Formula; Space group; experimental value; Theory; Result
Ni2 Sc6 Te1; Immm; -; r2SCAN meta-GGA; magnetic moment per atom 0.1 Bohr magnetons per atom
Ba3 In1 Zn2; P4/mmm; -; r2SCAN meta-GGA; "G 15.5 GPa; elastic modulus 38.1 GPa; Poisson's coefficient ν 0.23; crystallographic density D_x 5.12 g/cc; K 23.3 GPa; Ranganathan–Ostoja-Starzewski anisotropy index 0.38"
Cu5 Ni6 Ta1; P2/m; -; r2SCAN meta-GGA; "ε_2 at 0.5 eV excluding the intraband (Drude) term 85; ε_2 at 0.75 eV excluding the intraband (Drude) term 68; ε_2 at 1 eV excluding the intraband (Drude) term 50; ε_2 at 1.25 eV excluding the intraband (Drude) term 43; ε_2 at 1.5 eV excluding the intraband (Drude) term 38; ε_2 at 2 eV excluding the intraband (Drude) term 25"
As4 Ba3 In2; C2/m; -; r²SCAN+rVV10; ΔH_f -1.0 eV per atom
Cu2 Zn3 Zr1; P6/mmm; -; r2SCAN meta-GGA; "ε_2 at 0.5 eV excluding the intraband (Drude) term 84; ε_2 at 0.75 eV excluding the intraband (Drude) term 49; ε_2 at 1 eV excluding the intraband (Drude) term 36; ε_2 at 1.25 eV excluding the intraband (Drude) term 34; ε_2 at 1.5 eV excluding the intraband (Drude) term 26; ε_2 at 2 eV excluding the intraband (Drude) term 13"
NiRh4; I4/m; -; r2SCAN meta-GGA; "net magnetization 0.31 T; spin polarization P at the Fermi energy -2 %"
SrMg6Sn2; P4/mmm; -; r2SCAN meta-GGA; DOS at the Fermi level (SOC included) 0.30 per eV per atom
Ag2 Ge1 Mn1 Te4; I-42m; -; r²SCAN+rVV10; "average atomic basin volume of silver from Bader analysis 24.8 Å³; average atomic basin volume of manganese from Bader analysis 17.9 Å³; average atomic basin volume of germanium from Bader analysis 20.9 Å³; average atomic basin volume of tellurium from Bader analysis 39.4 Å³"
Ga3 V5; I4/mcm; -; r2SCAN meta-GGA; magnetic moment per atom 0.0 Bohr magnetons per atom
PdTe2 (palladium ditelluride); Pnnm; -; r²SCAN+rVV10; "real relative permittivity (n² − k²) at 633 nm -6.8; imaginary part of the relative permittivity at 633 nm 15"
Bi1 Cl1 O3 Se1; Pnma; Bi1 Cl1 O3 Se1 (Pna21): volume = 18.27 Å³/atom (diffraction); r2SCAN meta-GGA; mean atomic volume 19 A^3/atom
P2 Pt6 Sr1; Pa-3; -; r2SCAN meta-GGA; ΔH_f -0.7 eV per atom
Mo2Pt; I41/amd; -; r2SCAN meta-GGA; "plasma frequency ω_p 4.74 eV; v_F,rms 3.79 ×10⁵ m/s; figure of merit ρ_0λ 9.02 ×10⁻¹⁶ Ω m²; minimum plasma energy ħω_p 3.64 eV; max. plasma freq. 5.20 eV; ρ_0λ along the best axis 7.64 ×10⁻¹⁶ Ω m²"
Na2 Sr2 Zn1; I4/mmm; -; r2SCAN meta-GGA; DOS(E_F) 0.44 per eV per atom
Ba1 Bi2 S4; Cmcm; -; r²SCAN+rVV10; ΔH_f -1.1 eV per atom
C8H12N2S4; P21/c; -; r²SCAN+rVV10; "EFG tensor eigenvalue V_zz for N -6.72 ×10²¹ V/m²; asymmetry parameter of the electric field gradient at N 0.44; magnitude of e²qQ/h at the N site 3.32 MHz; highest nuclear quadrupole resonance frequency of nitrogen 2.85 MHz"
At1 Br3 Eu2; P6_3mc; -; r²SCAN+rVV10; magnetic moment on the astatine atom -0.04 Bohr magnetons
Ce1 Ge1 O1 Se2; P2_1/m; -; r2SCAN meta-GGA; "first-neighbor distance r(Ce–O) 2.33 Å; first-neighbor distance r(Ge–Se) 2.59 Å"
LiMg2ScSe4; P2/m; -; r2SCAN meta-GGA; electron band mass 0.70 m₀
Ca2B2O5 (calcium pyroborate); P2_1/c; -; r2SCAN meta-GGA; "conduction-band density-of-states effective mass 0.56 m₀; conduction-band effective DOS at 300 K 1e+19 cm⁻³; E_CB2 − E_CB1 0.14 eV; effective mass of a hole (m*_h) 9.2 m₀; hole DOS effective mass 9.8 m₀; effective valence band density of states (300 K) 7.7e+20 cm⁻³"
Nb1 Ni6 Te2; I4mm; -; r2SCAN meta-GGA; mean atomic volume 15 A^3/atom
Cs2 Mn1 O4 Rb1; Imm2; -; r²SCAN+U; "B/G 2.07; speed of longitudinal sound waves 3.10 km/s; transverse elastic wave velocity v_t 1.68 km/s; average sound velocity 1.87 km/s; Debye temperature 197 K; κ_ph,min 0.45 W/m·K"
MgPd2Si2; Fmmm; -; r2SCAN meta-GGA; "reflectance (λ = 450 nm) 55 %; reflectance (λ = 550 nm) 66 %; reflectance (λ = 633 nm) 64 %; reflectance (λ = 650 nm) 62 %"
ordered PbZr0.5Ti0.5O3; P4mm; PbZr0.5Ti0.5O3 (alloy, P4mm): refractive index = 2.54 (film, ellipsometry at 633 nm); r²SCAN shifted to the HSE06 gap; "ordinary-ray index of refraction at a wavelength of 589 nm 2.46; refractive index at 589 nm for light polarized along c 2.45"